Calculated properties

At the SevenNet-l3i5 (machine-learned potential) level, HfTiN2 (space group Pmmn) shows a volume of 10.7 Å3/atom. At the DFT-PBEsol level, EuInCdSb₂ (space group P3m1) shows a volume of 29.2 Å3/atom. According to MACE-MPA-0 (machine-learned potential), MgAu₂PbSn₂ (space group R3m) has a volume of 25.6 Å3/atom. According to PET-MAD-S 1.6+D3(BJ) (machine-learned potential), ThTe₂I₂ (space group C2/m) has a volume of 41.3 Å3/atom. In experiments on it, the volume is 39.44 Å³/atom (diffraction). According to SevenNet-0 (machine-learned potential), rock-salt NaF has a volume of 12.9 Å3/atom. When NaF (Fm-3m) is measured, the volume is 12.49 Å³/atom (341 K, diffraction). According to DFT-PBE, ZrC (space group P6₃/mmc) has a volume of 15.4 Å3/atom. When ZrC (Fm-3m) is measured, the volume is 12.98 Å³/atom (298 K, diffraction). At the MACE-MPA-0 (machine-learned potential) level, EuPtAl3 (space group Fmm2) shows a volume of 20.2 Å3/atom. According to DFT-PBE, zinc-blende SiGe (space group F-43m) has a volume of 21.9 Å3/atom. At the PBE+D3 level, In2GaAlAs3P (space group Pmm2) shows a volume of 25.3 Å3/atom. At the DFT (LDA) level, ordered In₀.₅Al₀.₅As₀.₅Sb₀.₅ (space group P3m1) shows a volume of 27.7 Å3/atom. At the MACE-MPA-0 (machine-learned potential) level, Y6FeCu3 (space group P-6) shows a volume of 23.8 Å3/atom. According to DFT-PBEsol, InGaAlN₃ (space group Cm) has a volume of 12.4 Å3/atom. At the DFT-PBEsol level, ordered Mg₀.₅Zn₀.₅O (space group R-3m) shows a volume of 9.5 Å3/atom. According to PET-MAD-S 1.6 (machine-learned potential), CaCu5 (space group P6/mmm) has a volume of 14.7 Å3/atom. At the DFT-PBEsol level, Ga3As2Sb (space group Cc) shows a volume of 24.7 Å3/atom. According to MACE-MPA-0 (machine-learned potential), β-Ga2O3 (space group C2/m) has a volume of 10.9 Å3/atom. Measurements on it find a volume of 10.44 Å³/atom (273 K, diffraction). According to PBE+D3(BJ), MoSeTe (space group P2₁/m) has a volume of 22.2 Å3/atom. According to DFT (LDA), ordered In₀.₅Ga₀.₅S₀.₃₇₅Se₀.₆₂₅ (space group Pm) has a volume of 25.0 Å3/atom. At the DFT-PBE level, In₂Ga₂AsN₃ (space group Fmm2) shows a volume of 16.7 Å3/atom. According to MACE-MPA-0+D3(BJ) (machine-learned potential), ordered InAl₀.₅Ga₀.₅O₃ (space group R3) has a volume of 10.8 Å3/atom. According to MACE-MPA-0 (machine-learned potential), SiO₂ (space group Pna2₁) has a volume of 15.7 Å3/atom. When SiO2 (P3121) is measured, the volume is 12.58 Å³/atom (diffraction). According to DFT-r2SCAN, ZnO (space group P4₂/mnm) has a volume of 12.3 Å3/atom. Experiment gives ZnO (P63mc) a volume of 11.80 Å³/atom (diffraction). According to EAM (force field), Pd (space group Im-3m) has a volume of 15.2 Å3/atom. Measurements on Pd (Fm-3m) find a volume of 14.75 Å³/atom (diffraction). At the SevenNet-0 (machine-learned potential) level, TiHf₂NbO₈ (space group C2/m) shows a volume of 12.2 Å3/atom. At the DFT-PBE level, Pd3PtGe4 (space group Pm) shows a volume of 16.7 Å3/atom. According to DFT-PBE, ordered TaW₀.₅Mo₁.₅ (space group Amm2) has a volume of 16.6 Å3/atom. According to DFT-PBEsol, Sb3Se8 (space group R-3) has a volume of 25.9 Å3/atom. At the PET-OMat-S (machine-learned potential) level, tetragonal SrTiO₃ shows a volume of 12.2 Å3/atom. Experimentally, it has a volume of 11.84 Å³/atom (diffraction). According to r²SCAN+rVV10, RbPb2AsBr2 (space group P-6m2) has a volume of 32.9 Å3/atom. At the DFT-PBEsol level, CuIn₂PS₂ (space group I-4m2) shows a volume of 22.3 Å3/atom. At the DFT-PBE level, ScAlO₃ (space group R3c) shows a volume of 10.0 Å3/atom. When ScAlO3 (Pnma) is measured, the volume is 9.30 Å³/atom (diffraction). According to DFT-PBE, TiMoN₂ (space group P-6m2) has a volume of 9.8 Å3/atom.